KBa2AsBr2 [Amm2, No. 38], barium-site calcium, substitution level 1/8 by MACE-MPA-0 (machine-learned potential) -> substitution energy 0.28 eV
MgCdAl3GaO8 [R3m, No. 160] by DFT-PBEsol -> formation energy -2.59 eV per atom
C54 TiSi2, (001) face, 8.5 Å thick film by DFT-r2SCAN -> density of states within about 0.2 eV of the Fermi level 0.682 states/eV per atom
4H-GaSe, atomically thin sheet, layer count 1 by SCAN (remark: doubtful: it includes the strain energy of another functional's geometry) -> formation energy -0.61 eV per atom
3R-MoSe2, atomically thin sheet, 2 layers thick by optB86b-vdW (remark: doubtful) -> ionization energy 5.15 eV
ZrSi2, (110) slab, thickness t ≈ 7 Å by revPBE (remark: doubtful) -> density of states within about 0.2 eV of the Fermi level 0.393 states/eV per atom
rock-salt NiO, (001) face, 6.1 Å thick film by DFT-PBEsol (remark: doubtful) -> density of states within about 0.2 eV of the Fermi level 0.954 states/eV per atom
K2NiF4-type Sr2MnO4, (001) face, 12.5 Å thick film by DFT-r2SCAN (remark: not the ground state; doubtful: it includes the strain energy of another functional's geometry) -> surface energy 0.67 J/m²
zinc-blende SiGe by CHGNet 0.3.0 (machine-learned potential) -> volume 22.1 Å³ per atom
Ni2TlS2 [I4/mmm] by DFT (LDA) -> density of states within about 0.2 eV of the Fermi level 0.885 states/eV per atom
GeS2-II, (110) face, 9.8 Å thick film by rev-vdW-DF2 -> theoretical smallest direct gap 1.924 eV
SnSiC2 [R3m] by DFT-PBE (remark: without LO-TO splitting) -> highest zone-center phonon 790 cm⁻¹
BaSb2O6 [P-31m, No. 162], (11-20) face, 5.4 Å thick film by DFT-PBE -> mean distance to the nearest neighbour 2.002 Å, distance between the film's outermost nuclei 4.419 Å, shortest distance between two atoms 1.862 Å
Re2SiGe [P21, No. 4], (100) face, 4.9 Å thick film by DFT-PBEsol -> density of states within about 0.2 eV of the Fermi level 0.749 states/eV per atom
GaAl5N6 [Cm], neutral H interstitial, 36-atom cell by DFT-PBE -> net spin moment of the cell 0.926 μB, largest spin moment on one atom 0.080 μB
In2Ga3AlN6 [P3m1, No. 156], neutral vacant indium site (site 1 of 2), simulation box of 36 atoms by B3LYP -> net spin moment of the cell 3 μB, largest spin moment on one atom 0.534 μB
face-centered cubic Li, (110) face, 9.2 Å thick film by DFT-r2SCAN -> work function 3.05 eV; vs measured: Li (Im-3m): work function = 2.9 eV
WPSb [Cmc21, No. 36], (010) face, 18.1 Å thick film by DFT-PBEsol -> surface energy 1.23 J/m²
W2MoSi6 [C222], neutral Mo-on-W antisite, 36-atom cell, from the pure elements by DFT-PBE -> formation energy -0.59 eV
Li3As [Fm-3m, No. 225], (110) face, 6.5 Å thick film by HSE03 -> theoretical smallest direct gap 1.154 eV
GaAl2As2Sb [P3m1], (11-20) surface, 6.2 Å film by DFT-HSE06 -> ionization energy 5.51 eV
As2Se3 [P21/c], sheet, 1 layer by PBE+D3(BJ) -> formation energy 0.05 eV per atom
Ca6AuMg [C2/m], (010) surface, 8.7 Å film by PET-OMAD-S (machine-learned potential) -> surface energy 0.30 J/m²
TaNbN2 [P-6m2, No. 187] by DFT-PBE -> formation energy -1.17 eV per atom